Experiment gives unstrained SiC (P3m1) a volume of 10.34 Å³/atom (diffraction). Calculations on 21R-SiC in R3m (-2% uniaxial strain along [1-100]) with Tersoff (force field) yield an average volume per atom of 10.2 Å³ per atom. Experimentally, unstrained YbMn2Ge2 (I4/mmm) has a volume of 17.89 Å³/atom (diffraction). With PET-OMat-S (machine-learned potential), we obtain for tetragonal YbMn2Ge2 in I4/mmm (-1.6% (001) biaxial strain) (remark: not the ground state) an average volume per atom of 16.0 Å³ per atom.